| Crystal | Space group | Functional | Remark | Result | measured |
|---|---|---|---|---|---|
| RhRbF5 | Imma | DFT (r2SCAN) | - | gap slope with pressure 0.6 meV/GPa; theoretical gap slope with log volume -0.02 eV; theoretical least direct gap slope with log volume -0.06 eV; log moment slope with log volume 0.08; hydrostatic bulk modulus 28.7 GPa | - |
| TiNdO3 | Pnma | r2SCAN+U | 4f levels left out; 4f moments left out | gap slope with pressure -15.7 meV/GPa; theoretical gap slope with log volume 2.87 eV; theoretical least direct gap slope with log volume 2.87 eV; log moment slope with log volume 0.10; hydrostatic bulk modulus 183 GPa | - |
| CuBaP2O7 | P-1 | DFT (r2SCAN) | - | gap slope with pressure 10.7 meV/GPa; theoretical gap slope with log volume -0.61 eV; theoretical least direct gap slope with log volume -0.52 eV; log moment slope with log volume 0.09; hydrostatic bulk modulus 56.6 GPa | - |
| YAgSeS | R-3m | DFT (r2SCAN) | - | gap slope with pressure 28.4 meV/GPa; theoretical gap slope with log volume -1.91 eV; theoretical least direct gap slope with log volume -2.13 eV; hydrostatic bulk modulus 67.4 GPa | - |
| GaTa2F11 | Ibam | DFT (r2SCAN) | - | gap slope with pressure -635 meV/GPa; theoretical gap slope with log volume 11.3 eV; theoretical least direct gap slope with log volume 11.2 eV; hydrostatic bulk modulus 17.8 GPa | - |
| In2GaF5 | P4/mmm | DFT (r2SCAN) | - | gap slope with pressure -185 meV/GPa; theoretical gap slope with log volume 4.77 eV; theoretical least direct gap slope with log volume 0.29 eV; hydrostatic bulk modulus 25.8 GPa | - |
| ScV(PO4)2 | C2/m | r2SCAN+U | - | gap slope with pressure 0.9 meV/GPa; theoretical gap slope with log volume -0.09 eV; theoretical least direct gap slope with log volume -0.22 eV; log moment slope with log volume 0.12; hydrostatic bulk modulus 103 GPa | - |
| AlNiY2O6 | P21/c | r2SCAN+U | - | gap slope with pressure 5.2 meV/GPa; theoretical gap slope with log volume -0.98 eV; theoretical least direct gap slope with log volume -1.44 eV; log moment slope with log volume 1.78; hydrostatic bulk modulus 188 GPa | - |
| Rb2Hg2PdCl8 | C2/m | r2SCAN+rVV10 | - | gap slope with pressure -53.2 meV/GPa; theoretical gap slope with log volume 0.98 eV; theoretical least direct gap slope with log volume 0.94 eV; hydrostatic bulk modulus 18.4 GPa | - |
| Ga2NiO4 | P4122 | r2SCAN+U | - | gap slope with pressure 26.9 meV/GPa; theoretical gap slope with log volume -5.73 eV; theoretical least direct gap slope with log volume -5.91 eV; log moment slope with log volume 0.01; hydrostatic bulk modulus 213 GPa | - |
| Li3BP2O8 | P-1 | DFT (r2SCAN) | - | gap slope with pressure 83.6 meV/GPa; theoretical gap slope with log volume -5.46 eV; theoretical least direct gap slope with log volume -5.46 eV; hydrostatic bulk modulus 65.3 GPa | - |
| metanatrolite (Al2Na2Si3O10) | C2 | DFT (r2SCAN) | - | gap slope with pressure 82.2 meV/GPa; theoretical gap slope with log volume -3.57 eV; theoretical least direct gap slope with log volume -3.57 eV; hydrostatic bulk modulus 43.4 GPa | - |
| Gd3La5O12 | P1 | DFT (r2SCAN) | - | gap slope with pressure 13.9 meV/GPa; theoretical gap slope with log volume -1.76 eV; log moment slope with log volume 0.02; hydrostatic bulk modulus 127 GPa | - |
| GaSi3C3N | Pm | DFT (r2SCAN) | - | gap slope with pressure 9.5 meV/GPa; theoretical gap slope with log volume -2.10 eV; theoretical least direct gap slope with log volume -2.91 eV; hydrostatic bulk modulus 221 GPa | - |
| Sr2Ba2As2O | I4/mmm | r2SCAN+rVV10 | - | gap slope with pressure -42.0 meV/GPa; theoretical gap slope with log volume 2.05 eV; theoretical least direct gap slope with log volume 2.05 eV; hydrostatic bulk modulus 48.9 GPa | - |
| C10H16Cl2N4O8 | P-1 | r2SCAN+rVV10 | - | gap slope with pressure -29.9 meV/GPa; theoretical gap slope with log volume 0.49 eV; theoretical least direct gap slope with log volume 0.39 eV; hydrostatic bulk modulus 16.3 GPa | - |
| Ba2GeAsN | P21/m | r2SCAN+rVV10 | - | gap slope with pressure 30.0 meV/GPa; theoretical gap slope with log volume -1.34 eV; theoretical least direct gap slope with log volume -0.11 eV; hydrostatic bulk modulus 44.7 GPa | - |
| TiMnS4 | P2/m | r2SCAN+rVV10 | - | gap slope with pressure -31.5 meV/GPa; theoretical gap slope with log volume 0.94 eV; theoretical least direct gap slope with log volume 1.31 eV; log moment slope with log volume 0.27; hydrostatic bulk modulus 29.9 GPa | - |
| InAgTeS | I212121 | r2SCAN+rVV10 | - | gap slope with pressure 56.1 meV/GPa; theoretical gap slope with log volume -2.71 eV; theoretical least direct gap slope with log volume -2.71 eV; hydrostatic bulk modulus 48.3 GPa | - |
| GaCo2AgF8 | C2/m | r2SCAN+U | - | gap slope with pressure -2.9 meV/GPa; theoretical gap slope with log volume 0.30 eV; theoretical least direct gap slope with log volume 0.02 eV; log moment slope with log volume 0.03; hydrostatic bulk modulus 102 GPa | - |
| NaCdVO4 | Cmcm | DFT (r2SCAN) | - | gap slope with pressure 18.5 meV/GPa; theoretical gap slope with log volume -1.06 eV; theoretical least direct gap slope with log volume -1.45 eV; hydrostatic bulk modulus 57.1 GPa | - |
| Sr7SnB6O18 | R-3 | DFT (r2SCAN) | - | gap slope with pressure 74.8 meV/GPa; theoretical gap slope with log volume -4.98 eV; theoretical least direct gap slope with log volume -4.94 eV; hydrostatic bulk modulus 66.5 GPa | - |
| PbCrO4 | P21/c | DFT (r2SCAN) | - | gap slope with pressure -63.0 meV/GPa; theoretical gap slope with log volume 2.98 eV; theoretical least direct gap slope with log volume 3.10 eV; hydrostatic bulk modulus 47.3 GPa | pressure slope of the gap = -46 meV/GPa (by optical absorption, on a natural single crystal), bulk modulus = 57 GPa (powder, 295 K, X-ray diffraction in a diamond cell) |
| NiPt(NH3)4(C2O4)2·4H2O | I222 | r2SCAN+U+rVV10 | - | gap slope with pressure -159 meV/GPa; theoretical gap slope with log volume 5.33 eV; theoretical least direct gap slope with log volume 5.35 eV; hydrostatic bulk modulus 33.5 GPa | - |